Calculated properties

formula	space group	method	electronic permittivity by r2SCAN	expt.
Ag3VO4 (silver orthovanadate)	I-42m	r2SCAN meta-GGA	5.05	-
As2Si3	P6_3/mmc	r2SCAN meta-GGA	5.48	-
MgAl2O4	R-3m	r2SCAN meta-GGA	2.93	MgAl2O4 (Fd-3m): electronic permittivity = 3 (square of refractive index)
LiTmO2	I41/amd	r2SCAN meta-GGA	3.51	-
Y2O3 (yttria)	P6_3/mmc	r2SCAN meta-GGA	3.76	Y2O3 (Ia-3): electronic permittivity = 3.7 (from n squared)
SrCO3 (strontium carbonate)	P6_3/m	r2SCAN meta-GGA	2.37	-
O7Sc2Zr2	Amm2	r2SCAN meta-GGA	4.73	-
BaO	P42/mmc	r2SCAN meta-GGA	3.71	BaO (Fm-3m): electronic permittivity = 4 (298 K)
Ca2S4Sn	I-42d	r2SCAN meta-GGA	4.31	-
BiNbO4 (bismuth niobate)	P3	r2SCAN meta-GGA	3.74	-
BaCO3 (barium carbonate)	Cmcm	r2SCAN meta-GGA	2.91	-
Ca2O6SbSc	P2_1/c	r2SCAN meta-GGA	3.89	-
Bi2O3 (bismuth(III) oxide)	I-43d	r2SCAN meta-GGA	4.06	-
ZrSiO4	I41/amd	r2SCAN meta-GGA	3.88	electronic permittivity = 3.84 (zircon, at optical frequencies, approximate)
BiOF (bismuth oxyfluoride)	P2_13	r2SCAN meta-GGA	4.27	-
CsSbZn	P6_3/mmc	r2SCAN meta-GGA	9.32	-
ILa4O4Sb	P-1	r2SCAN meta-GGA	6.77	-
LaF3 (lanthanum fluoride)	Pmmn	r2SCAN meta-GGA	2.97	-
cubic BiGaO3	-	r2SCAN meta-GGA	7.76	-
Li3As (lithium arsenide)	P6_3/mmc	r2SCAN meta-GGA	6.53	-
MgSiO3	Fddd	r2SCAN meta-GGA	2.86	MgSiO3 (Pbca): electronic permittivity = 2.69 (along b, 60 K, polarised infrared reflectance)
RhSbSe	P2_13	r2SCAN meta-GGA	19.48	-
Ag2Se (silver selenide)	C2/m	r2SCAN meta-GGA	7.28	-
Mg3Al3N5	P1	r2SCAN meta-GGA	4.42	-